Simulation summary

DFT-HSE06 gives wurtzite MgSe [P63mc] a calculated energy band gap of 3.67 eV. In experiments on MgSe (zincblende, F-43m), the band gap is 4.0 eV. DFT-PBEsol predicts that NiNbSi [P4/nmm] has a bulk modulus B0 of 219 GPa. DFT-HSE06 predicts that Pb3SrS4 [R-3m] (-0.5% uniaxial strain parallel to [1-100]) has a calculated lowest direct bandgap of 1.462 eV, an energy relative to the unstrained structure of 0.141 meV atom⁻¹ and a uniaxial tensile stress (negative in compression) of -0.336 GPa. DFT (LDA) predicts that ScMgB4 [Pmmm] (1/1 SL) has a ΔEf of -0.54 eV atom⁻¹. DFT-PBEsol gives TiMoGeC3 [P3m1] (+1.6% biaxial strain in the (0001) plane, other dimensions held) a density of states within about 0.4 eV of the Fermi energy of 0.206 states/eV per atom, an energy relative to the unstrained structure of 9.354 meV atom⁻¹ and an average in-plane normal stress (+ tensile, − compressive) of 7.185 GPa. DFT-r2SCAN gives ZnY2Sb4 [P-4m2] a resistivity ρ at 300 K of 25.5 micro-ohm cm. DFT (LDA) predicts that InGeCrF6 [P3] (on the lattice of InSnCrF6) has a net spin moment of 0.33 μ_B/atom. DFT-r2SCAN predicts that AlB2-type TiB2 [P6/mmm] has a calculated energy band gap of 0.00 eV. In experiments on it, the band gap is 0 eV (a metal, no gap). PET-OMat-S (machine-learned potential) predicts that chalcopyrite MgSiAs2 [I-42d] has a volume of 24.1 Å3/atom. DFT-r2SCAN gives Sc2O3 [Pbcn] (on the lattice of In2O3) (remark: without LO-TO splitting) a top zone-centre optical mode of 576 1/cm. Experimentally, unstrained Sc2O3 (Ia-3) has a highest zone-centre phonon of 669 cm⁻¹ (powder, Raman). HSE12 gives CoCu2 [P-3m1] a density of states within about 0.2 eV of the Fermi energy of 0.305 states/eV per atom, a spin polarisation near the Fermi level of -18.00 % and a max. atomic spin moment ms of 2.058 μ_B. DFT-HSE06 predicts that LaPO4 [I41/a] has a second-order elastic constant C13 of 105.3 GPa, a second-order elastic constant C33 of 195.4 GPa, a second-order elastic constant C44 of 50.55 GPa, a Voigt-Reuss-Hill Poisson ratio ν_VRH of 0.359, an isotropic aggregate VP of 6.260 km s⁻¹ and a S-wave velocity of the polycrystalline material of 2.936 km s⁻¹. Measurements on LaPO4 (monazite, P21/c) find a Poisson's ratio of 0.28.